Formula  Space group  Case  Functional  Remark  Result  experimental value
orthorhombic TiNiSi  Pnma  +2% biaxial strain in the (001) plane  DFT (r2SCAN)  -  density of states within about 0.4 eV of the Fermi level 0.511 states/eV per atom  -
Mo₂TiN₃  P6₃/mmc  -  BLYP  -  density of states within about 0.4 eV of the Fermi level 0.382 states/eV per atom  -
IrRu₂HfO₈  C2/m  +1.2% axial strain in the [100] direction  DFT (LDA)  -  density of states within about 0.4 eV of the Fermi level 0.656 states/eV per atom  -
Nb₂Ta₂HfC₅  P1̄  ordered P1̄ structure  DFT (PBE)  -  density of states within about 0.4 eV of the Fermi level 0.308 states/eV per atom  -
Al3O4  Imma  at 3 GPa  RPBE  -  density of states within about 0.4 eV of the Fermi level 0.179 states/eV per atom  -
Pd₇Se₂  P2₁/c  (010) biaxial strain, ε = -1.2%  DFT (PBE)  -  density of states within about 0.4 eV of the Fermi level 0.570 states/eV per atom  -
Ti₂ZrHf₃N₆  P1̄  (001) biaxial strain, ε = -1.6%  DFT (r2SCAN)  -  density of states within about 0.4 eV of the Fermi level 0.350 states/eV per atom; energy relative to the unstrained cell 9.080 meV/atom; mean in-plane stress, positive in tension -8.402 GPa  -
Co₇Ti₄Ge₃Si₃  R3m  -  rSCAN  doubtful: the average over energy may be far from the value at the Fermi level itself, and can even change the other way  density of states within about 0.4 eV of the Fermi level 0.725 states/eV per atom  -
WS₃  P6/mmm  external pressure of 2 GPa  DFT (PBEsol)  -  density of states within about 0.4 eV of the Fermi level 0.520 states/eV per atom  -
VMoW₂S₈  Pmm2  -  DFT (r2SCAN)  -  density of states within about 0.4 eV of the Fermi level 0.222 states/eV per atom  -
AlTi₂Hf₂N₃  P6₃/mmc  (0001) biaxial strain, ε = +2%  revTPSS  -  density of states within about 0.4 eV of the Fermi level 0.300 states/eV per atom  -
Pt₃VSe₈  P2/m  -  DFT (LDA)  -  density of states within about 0.4 eV of the Fermi level 0.437 states/eV per atom; spin polarisation near the Fermi level 44.33 %; largest spin moment on one atom 1.344 μB  -
Al₆NP₃Sb₂  P3m1  -  DFT (PBE)  -  density of states within about 0.4 eV of the Fermi level 0.094 states/eV per atom  -
GdFeO3-type VLaO₃  -  ferromagnetic configuration  DFT (PBEsol)  -  density of states within about 0.4 eV of the Fermi level 0.500 states/eV per atom; spin polarisation near the Fermi level 93.54 %; largest spin moment on one atom 1.437 μB  VLaO3 (distorted perovskite, Pnma): ordered moment 1.3 μB (for V, neutron scattering)
AlW₃C₂  P6₃/mmc  -  BLYP  -  density of states within about 0.4 eV of the Fermi level 0.656 states/eV per atom  -
Fe₂MgSr₃O₆  P4/mmm  -  r2SCAN+rVV10  -  density of states within about 0.4 eV of the Fermi level 0.160 states/eV per atom; spin polarisation near the Fermi level -55.39 %; largest spin moment on one atom 3.234 μB  -